{"formula": "orthorhombic MgLaScPt2", "sg": "F222, #22", "xc": "PET-MAD-S 1.6 (machine-learned potential)", "volume [Å³/atom]": 21.8}
{"formula": "hexagonal ZrCuSn", "sg": "P6_3mc, #186", "xc": "DFT-LDA", "volume [Å³/atom]": 17.9}
{"formula": "rhombohedral PdCu", "sg": "R-3m, #166", "measured": "PdCu (Pm-3m): volume = 13.34 Å³/atom (diffraction)", "xc": "rMS-RPBEl", "volume [Å³/atom]": 13.3}
{"formula": "tetragonal BeHgZn2S4", "sg": "I-42m, #121", "xc": "PET-OMat-S (machine-learned potential)", "volume [Å³/atom]": 19.9}